First-principles data

r2SCAN predicts that rhombohedral PbNiF6 [R-3] has a V/N of 13.4 Å³/atom. In experiments on it, the volume is 13.71 Å³/atom (diffraction). r2SCANh predicts that CuZn2GaTe4 [I-42m] has a computed E_gap of 1.74 eV. PBE gives rhombohedral Fe4Co3Al [R-3m] a calculated density of 7.68 g/cm3, a formation energy ΔEcp relative to the most competing phases of 34 meV/atom, an atomization energy per atom of 4.94 eV atom⁻¹ and a DOS at the Fermi level of 0.43 per eV per atom. r2SCAN gives rhombohedral Rb3AgC4 [R-3m] a magnetization M of 0.00 μB/atom. r2SCAN gives orthorhombic FeNiP [Pnma] a formation energy of -0.34 eV atom⁻¹. r2SCAN gives hexagonal V2CrB2P2 [P63/mmc] a V/N of 10.5 Å³/atom. r2SCAN+U gives rhombohedral Cs3V4F12 [R3m] a formation energy of -3.05 eV atom⁻¹. PBE predicts that monoclinic Sc2Cu2Be15 [C2/m] has a bulk modulus K of 117 GPa. PBE predicts that cubic sodium perrhenate (NaReO4) [P-43m] has a computed E_gap of 4.27 eV. HSE06 predicts that CoU2O6 [P321] has a V/N of 13.3 Å³/atom. r2SCAN predicts that monoclinic Lu2NbO5(OH) [P2/c] has a magnetization M of 0.00 μB/atom. r2SCAN gives cubic trichromium silicide (Cr3Si) [Pm-3n] a bulk modulus K of 147 GPa. r2SCAN gives hexagonal Ti2HgN [P63/mmc] a computed E_gap of 0.00 eV. PBE gives CaMgIn [Pnma] a formation energy of -0.33 eV atom⁻¹. r2SCAN predicts that rhombohedral MgVO2 [R-3m] has a calculated density of 4.67 g/cm3, a formation energy ΔEcp relative to the most competing phases of 10 meV/atom and an atomization energy per atom of 5.62 eV atom⁻¹. PBE predicts that Sc3Ti2Ga4 [P63/mcm] has a formation energy of -0.49 eV atom⁻¹. r2SCAN+rVV10 gives monoclinic Ca2ThI6 [P21/m] a formation energy of -1.61 eV atom⁻¹. PBE predicts that CsMnCrF6 [F-43m] has a formation energy of -2.55 eV atom⁻¹. PBE predicts that elpasolite Rb2KAlF6 [Fm-3m] has a computed E_gap of 6.43 eV. r2SCAN+U predicts that rhombohedral Mn2FeTaO6 [R3] has a formation energy of -2.39 eV atom⁻¹. r2SCAN predicts that trigonal La2U3O12 [P-3m1] has a calculated density of 8.44 g/cm3 and an atomization energy per atom of 6.85 eV atom⁻¹. r2SCAN predicts that orthorhombic CsS [Immm] has a calculated density of 3.18 g/cm3, a formation energy ΔEcp relative to the most competing phases of -55 meV/atom and an atomization energy per atom of 2.95 eV atom⁻¹. Measurements on CsS (Immm) find a density of 3.83 g/cm³. r2SCAN predicts that Sc3Pd3SbAs2 [P-62m] has a magnetization M of 0.00 μB/atom. r2SCAN predicts that monoclinic Ba2Mn2O5 [C2] has a V/N of 14.3 Å³/atom. r2SCAN+D4 predicts that triclinic (P3N3Cl6)(Cl2) [P1] has a V/N of 25.0 Å³/atom. r2SCAN gives cubic Rb2NaYbF6 [Fm-3m] (remark: the magnetic order is undecided) a magnetization M of 0.10 μB/atom. r2SCAN+U predicts that hexagonal manganese monoxide (MnO) [P63/mmc] has a calculated density of 5.36 g/cm3 and a formation energy ΔEcp relative to the most competing phases of 38 meV/atom. In experiments on MnO (Fm-3m), the density is 5.46 g/cm³ (298 K). HSE06 predicts that trigonal LiCaYF6 [P-3] has a computed E_gap of 10.49 eV. PBE against the same mixture gives rhombohedral Ba2BiTaO6 (compare: mixture) a PBE decomposition energy Ed (compound minus competing-phase mixture) of 6 meV/atom. r2SCAN+rVV10 gives orthorhombic Pt4Se3Cl2 [Pmmm] a V/N of 21.8 Å³/atom. HSE06 gives hexagonal chromium disilicide a computed lowest direct bandgap of 1.61 eV. In the lab, it shows a smallest direct gap of 0.67 eV (optical absorption). r2SCAN gives C15 LaPt2 a computed E_gap of 0.00 eV. When it is measured, the band gap is 0 eV (a metal, no gap).